CaCrO4 (I41/amd) by HSE06 hybrid DFT -> formation energy from the elements -2.19 eV per atom [experiment: formation enthalpy = -1379 kJ/mol (tetragonal)]
Mn2Fe2Se5 (P-4) by r2SCAN meta-GGA -> highest magnetic moment on any atom 3.81 μB, magnetization 0.00 T
half-Heusler ScNiSb by r2SCAN with spin-orbit coupling -> r²SCAN-calculated overall uniaxial share of spin polarisation at the conduction band edge 33 %, valley splitting Δv of the valence band edge at the r²SCAN level 0.000 meV
LuHfPt2Pb (P42/mnm) by r2SCAN meta-GGA -> atomic volume 20.3 Å³ per atom
CaMg2Mn6P6 (P-3m1) by r2SCAN+rVV10 -> mass density 3.73 g/cc, E_hull (compound itself excluded from the hull) 19 meV/atom, E_coh 3.95 eV per atom
CsAgZnS2 (Cmme) by HSE06 hybrid DFT -> calculated electronic band gap 3.26 eV [experiment: band gap = 2.12 eV (UV-vis diffuse reflectance)]
LaLuO2F2 (P2/c) by PBEsol ΔSCF, scaled to measurement -> lowest Ce³⁺ 4f–5d absorption energy 3.79 eV, Ce³⁺ 5d–4f emission energy 3.62 eV
ordered K0.5Na0.5MgF3 (Fm-3m) by HSE06 hybrid DFT -> calculated electronic band gap 8.79 eV
KBaBi (P63/mmc) by DFT (PBE) -> total magnetic moment per atom 0.00 μB per atom
GdNiGa (P-62m) by r2SCAN meta-GGA -> mass density 8.79 g/cc, E_hull (compound itself excluded from the hull) 20 meV/atom, E_coh 4.42 eV per atom, D(EF) 0.58 per eV per atom
Pd5PtCu2 (P4/nmm) by r2SCAN meta-GGA -> mass density 12.51 g/cc, E_coh 4.32 eV per atom, D(EF) 1.072 per eV per atom
MnCu4In (P63mc) by r2SCAN meta-GGA -> formation energy from the elements -0.06 eV per atom